Calculated properties

We ran r2SCAN+U on CaCrF4 [Fddd] and found that its volume is 13.0 Å³ per atom. Measurements on Na4CoO3 (Cc) find a volume of 14.67 Å³/atom (diffraction). We ran r2SCAN on sodium cobalt oxide (Na₄CoO₃) [#9] and found that its volume is 14.4 Å³ per atom. When Y2Ni2Sn [Immm] is calculated with r2SCAN, the shear modulus is 33.8 GPa and the Young's modulus is 91 GPa. When BaCuMnS3 [Cmcm] is calculated with r2SCAN, the net moment is 0.67 μB per atom. When LiAsO₃ [#70] is calculated with HSE06, the computed least direct gap is 5.38 eV. When NeFeF₃ [#221] is calculated with r2SCAN+U, the computed band gap is 4.26 eV. We ran r2SCAN+rVV10 on cadmium palladium chloride (CdPdCl₆) [#163] and found that its density is 3.65 g/cm³, its energy above competing phases is -27 meV/atom and its cohesive energy is 2.63 eV/atom. When cesium hafnium tantalum oxide (CsHfTaO₅) [#12] is calculated with PBEsol, the computed least direct gap is 4.28 eV. In experiments on Dy2O3 (cubic, Ia-3), the density is 8.17 g/cm³ (theoretical density). When dysprosium oxide (Dy₂O₃) [#167] is calculated with r2SCAN, the density is 8.54 g/cm³. When Cr₅O₉Cl₆ [#146] is calculated with r2SCAN+rVV10, the volume is 19.9 Å³ per atom. In the lab, BaF2 (Fm-3m) shows a cohesive energy of 5.31 eV per atom (heats of formation). In the lab, BaF2 (fluorite, Fm-3m) shows a density of 4.886 g/cm³ (298 K, X-ray density). We ran PBE on barium fluoride (BaF₂) [#186] and found that its density is 4.82 g/cm³, its energy above competing phases is 92 meV/atom and its cohesive energy is 5.20 eV/atom. When Mg4MnTe4S [I-4] is calculated with r2SCAN+rVV10, the largest atomic moment is 4.39 μB, the magnetisation is 0.00 T and the lead of parallel spins over the best other order is -1 meV per magnetic atom. We ran r2SCAN+U+rVV10 on cesium cobalt chloride (CsCo₂Cl₅) [#157] and found that its largest atomic moment is 2.54 μB, its magnetisation is 0.00 T and its lead of parallel spins over the best other order is -11 meV per magnetic atom. When manganese vanadium telluride (MnV₂Te₃) [#164] is calculated with r2SCAN, the energy of formation is -0.51 eV per atom. When Sc2Te3 [Fddd] is calculated with r2SCAN, the net moment is 0.00 μB per atom. When KAs₄O₆(N₃) [#191] (gap: HSE06, wavelength: 589, thickness: 500) is calculated with r2SCAN+rVV10 with independent particles and HSE06's gap, at long wavelengths, the long-wave refractive index by independent particles is 1.90 and the long-wave birefringence by independent particles is 0.126. When lithium copper oxide (Li₃Cu₂O₄) [#12] (double counting: following, kelvin: 600) is calculated with PBEsol+DMFT at 600 K, paramagnetic, the paramagnet's gap by DMFT is 0.0 eV, the mass enhancement by DMFT is 2.2, the electronic heat capacity coefficient γ by DMFT, per formula unit is 30.9 mJ/(mol K²), the paramagnet's largest lasting local moment along one axis by DMFT is 0.4 μB and the largest instantaneous local moment along one axis by DMFT is 0.88 μB. We ran r2SCAN on intermetallic La₂AgHg₃ [#191] and found that its energy of formation is -0.53 eV per atom. When L10 TiGa [#123] is calculated with r2SCAN, the net moment is 0.00 μB per atom. We ran r2SCAN on BeSiAsP [I212121] and found that its energy of formation is -0.37 eV per atom. We ran r2SCAN+U on Li₃Ni₃OF₇ [#160] and found that its volume is 10.5 Å³ per atom. When cesium thallium hafnium oxide (CsTlHfO₃) [#40] is calculated with r2SCAN, the density is 7.73 g/cm³ and the cohesive energy is 5.33 eV/atom. When IrPSe (P213) is measured, the density is 10.3 g/cm³ (pyrite type, 298 K, ordered, X-ray density). We ran r2SCAN on IrPSe [#198] and found that its density is 10.13 g/cm³, its energy above competing phases is 18 meV/atom and its cohesive energy is 5.09 eV/atom. We ran r2SCAN on cesium palladium silver arsenide (CsPdAgAs₂) [#11] and found that its energy of formation is -0.27 eV per atom. When copper magnesium vanadium oxide (CuMgVO₄) [#63] is calculated with r2SCAN, the density is 4.39 g/cm³, the energy above competing phases is 17 meV/atom and the cohesive energy is 5.37 eV/atom. We ran PBE on intermetallic HfZn₂Ga₂ [#65] and found that its density is 9.05 g/cm³, its energy above competing phases is 14 meV/atom, its cohesive energy is 3.06 eV/atom and its states at Fermi level is 0.31 per eV per atom. We ran HSEsol on actinium copper magnesium sulfide (AcCuMgS₃) [#11] and found that its energy of formation is -1.65 eV per atom. We ran r2SCAN on Fe(OH)₂Cl [#113] and found that its density is 2.63 g/cm³ and its cohesive energy is 3.91 eV/atom. We ran PBEsol+DMFT at 600 K with a fixed double counting, paramagnetic on intermetallic MnBe₂ [#227] (double counting: fixed, kelvin: 600) and found that its paramagnet's gap by DMFT is 0.0 eV, its mass enhancement by DMFT is 2.2, its electronic heat capacity coefficient γ by DMFT, per formula unit is 12.6 mJ/(mol K²), its paramagnet's largest lasting local moment along one axis by DMFT is 1.0 μB and its largest instantaneous local moment along one axis by DMFT is 2.19 μB. We ran r2SCAN+rVV10 on Na2CdSnSe4 [Pmn21] and found that its computed band gap is 1.46 eV. When Sr2MgIrO6 [Fm-3m] is calculated with r2SCAN, the volume is 12.3 Å³ per atom. We ran r2SCAN+rVV10 on thallium strontium chloride (Tl₂SrCl₄) [#123] and found that its volume is 27.6 Å³ per atom.